- hexagonal lanthanum trichloride in P6_3/m, No. 176: PBEsol calculated band gap 4.03 eV [experiment: band gap 7.0 eV]
- La2Co3Al9 in Cmcm, No. 63: PBE largest spin moment on one atom 0.000 μB
- InAlO3 in R32, No. 155, +1% isotropic strain within the (10-10) plane: HSE06@PBE calculated band gap 4.14 eV
- ScGe2SbSe5 in P3m1: LDA hole mass (harmonic mean over directions) 0.441 m_e
- MnNiAl2 in P4/mmm, No. 123: LDA volume 11.7 Å³/atom
- PdCoOTe in R3m, No. 160, at the lattice parameters of PdCoOSe: PBEsol calculated band gap 0.00 eV
- yttrium(III) fluoride (YF3) in Pm-3m, No. 221: BLYP (remark: doubtful) hole mass (harmonic mean over directions) 4.375 m_e
- bismuth manganese trioxide (BiMnO3) in C2/m, No. 12: rev-vdW-DF2 volume 14.3 Å³/atom